With PBEsol, we obtain for L12 Co₃Pt a volume of 11.7 Å^3/atom.
With LDA, we obtain for rhombohedral Ga₅AlP₂As₄ in R3, rhombohedral (+3.6% axial strain in the [11̄00] direction) a volume of 21.9 Å^3/atom.
Calculations on cubic Fr₂AgGaF₆ in Fm3̄m, cubic with HSE06 yield a volume of 18.2 Å^3/atom.
Calculations on orthorhombic HfV₂Mn in Immm, orthorhombic with PET-OMat-S (machine-learned potential) yield a volume of 14.7 Å^3/atom.
With LDA, we obtain for cubic Au₃VTe₄ in P4̄3m, cubic a volume of 28.2 Å^3/atom.
With PET-MAD-S 1.6 (machine-learned potential), we obtain for trigonal MgCd₃Zn₂S₆ in P3m1, trigonal a volume of 22.9 Å^3/atom.
Calculations on hexagonal Ni₃Sn with r2SCAN+rVV10 yield a volume of 12.4 Å^3/atom. When it is measured, the volume is 12.89 Å³/atom (diffraction).
With r2SCAN+D3(BJ), we obtain for monoclinic Ge₂SSe₃ in Cm, monoclinic a volume of 28.5 Å^3/atom.